Compound; Symmetry; System; measured; Functional; Remark; Result
Ir4In3Sn3; P2/m; -; -; LDA; -; mean atomic volume 19.1 Å³ per atom
CsPbBr3; P4/mbm; -; CsPbBr3 (Pnma): volume 39.83 Å³/atom (diffraction); HSE06; -; mean atomic volume 41.3 Å³ per atom
Cd3SeTe2; Immm; -; -; r2SCAN; -; heat of formation -0.46 eV atom⁻¹
Na2AlNiO4; P2/m; at 4 GPa; -; r2SCAN; not the ground state; mean atomic volume 9.3 Å³ per atom